Calculated properties

| Compound | Symmetry | Functional | Result | measured |
|---|---|---|---|---|
| ScCu2 | I4/mmm | r2SCAN | c 8.326 Å | - |
| 2H-AlN | - | HSE06 | c 4.964 Å | a = 3.111, c = 4.978 Å (wurtzite, bulk macrocrystals) |
| brucite Mg(OH)2 | P-3m1 | PBEsol | c 4.580 Å | a = 3.142, c = 4.758 Å (C6 type (CdI2)) |
| tetragonal RhGa3 | No. 136 | r2SCAN | c 6.593 Å | a = 6.481, c = 6.527 Å (powder XRD) |
| ThOTe | P4/nmm | PBE | c 7.715 Å | a = 4.11, c = 7.52 Å |
| AlB2-type HfB2 | No. 191 | r2SCAN | c 3.482 Å | a = 3.14, c = 3.47 Å (C32) |
| CoTiO3 | R-3 | r2SCAN | c 13.830 Å | a = 5.066, c = 13.918 Å (ilmenite type, 298 K, X-ray diffraction) |
| trigonal EuCd2P2 | No. 164 | PBEsol | c 6.904 Å | a = 4.325, c = 7.177 Å (trigonal CaAl2Si2-type, 298 K, XRD) |
| tetragonal ZnIn2Te4 | No. 82 | r2SCAN | c 12.483 Å | a = 6.122, c = 12.24 Å (defect chalcopyrite, 298 K) |
| α-Sc | - | r2SCAN | c 5.337 Å | a = 3.31, c = 5.28 Å (hexagonal) |
| AlB2-type HoB2 | - | PBE | c 3.833 Å | a = 3.281, c = 3.811 Å (hexagonal) |
| Nd10OSe14 | I41/acd | PBE | c 20.849 Å | a = 15.598, c = 20.629 Å (293 K, diffraction) |
| AlB2-type NbB2 | No. 191 | r2SCAN | c 3.318 Å | a = 3.086, c = 3.318 Å (AlB2 type) |
| chalcopyrite MgSiP2 | - | PBEsol | c 10.088 Å | c = 10.114 Å (chalcopyrite, 298 K) |
| 3R-ZrCl2 | R3m | PBEsol | c 20.642 Å | a = 3.382, c = 19.378 Å (3-layer polytype, single crystal, single-crystal X-ray diffraction) |
| calciotantite (CaTa4O11) | - | r2SCAN | c 12.292 Å | a = 6.213, c = 12.265 Å (diffraction) |
| double perovskite Ca3WO6 | - | r2SCAN | c 9.694 Å | - |
| hexagonal Cr2GaC | No. 194 | r2SCAN | c 12.475 Å | a = 2.884, c = 12.605 Å (powder XRD) |
| iridarsenite (IrAs2) | - | r2SCAN | c 6.191 Å; lattice angle β 112.91 deg | a = 6.055, b = 6.072, c = 6.159 Å (powder, on the paper's own axes) |
| AlB2-type ZrB2 | - | r2SCAN | c 3.548 Å | a = 3.171, c = 3.535 Å (C32, B-rich) |
| hcp Y | - | r2SCAN | c 5.885 Å | a = 3.648, c = 5.732 Å (α, 298 K) |
| tetragonal KBH4 | - | PBEsol | c 6.517 Å | a = 4.684, c = 6.571 Å (low-temperature tetragonal, below 197 K) |
| tetragonal Li2EuGeS4 | No. 121 | PBEsol | c 7.460 Å | a = 6.545, c = 7.696 Å |
| hcp Tc | No. 194 | r2SCAN | c 4.383 Å | a = 2.741, c = 4.397 Å (hcp) |
| Ba3InS4Cl | I4/mcm | r2SCAN | c 14.495 Å | a = 8.361, c = 14.381 Å (296 K, diffraction) |
| ferberite (FeWO4) | - | PBE | c 4.975 Å | a = 4.742, b = 5.716, c = 4.971 Å (single crystal, 300 K, single-crystal XRD, on the paper's own axes) |
| tetragonal LaCoGe3 | No. 107 | r2SCAN | c 9.850 Å | a = 4.35, c = 9.868 Å (diffraction) |
| OsAl2 | I4/mmm | PBEsol | c 8.301 Å | a = 3.162, c = 8.302 Å |
| hexagonal La2O3 | - | r2SCAN | c 6.119 Å | a = 3.94, c = 6.14 Å (D5_2 type) |
| Cr5B3 | I4/mcm | r2SCAN | c 9.868 Å | a = 5.46, c = 10.64 Å (diffraction) |
| 2H-MoSe2 | P63/mmc | r2SCAN | c 13.652 Å | a = 3.292, c = 12.936 Å (X-ray diffraction) |
| tetragonal ScAg2 | No. 139 | r2SCAN | c 8.925 Å | a = 3.519, c = 8.992 Å (MoSi2 type) |